Calculated properties

According to PBE+D3, Si2ON2 (Cmc21) has an elastic modulus C33 of 306 GPa, an elastic modulus C44 of 133 GPa and an elastic modulus C66 of 72.3 GPa.

At the PBE+D3 level, B27 iron monoboride shows a compression modulus of 308 GPa. As measured, FeB (Pnma) has a bulk modulus of 248 GPa (powder, X-ray diffraction in a diamond anvil cell to 24 GPa).

At the LDA level, the Pr-Ni compound PrNi5 (P6/mmm) shows a longitudinal sound speed c_l of 5.43 km/s, a shear-wave speed of 2.81 km/s and a Debye temperature θ_D of 397 K. As measured, it has a Debye temperature of 334 K (calorimetric).

According to G₀W₀@r2SCAN, lithium metasilicate (Cmc21) (based on the r2SCAN crystal structure) has a calculated smallest direct gap of 9.32 eV.

At the r2SCAN+D3 level, Ag2Mo2O7 (P-1) shows a static dielectric constant ε_0 of 16.0. As measured, it has a static permittivity of 13.3 (ceramic, microwave frequency, sintered at 460 °C).

According to revPBE, EuRu4Sb12 (Im-3) has a formation enthalpy of -0.28 eV per atom.

At the r2SCAN+D4 level, B4 zinc oxide (remark: the highest polar mode's) shows a long-wavelength transverse optical (TO) phonon frequency of 405 1/cm. When it is measured, the zone-centre TO phonon is 407 cm⁻¹ (wurtzite, Raman scattering).

At the vdW-DF3-opt2 level, B11 TiAg shows a volume of 16.9 Å³ per atom. Experimentally, TiAg (P4/mmm) has a volume of 17.17 Å³/atom (diffraction).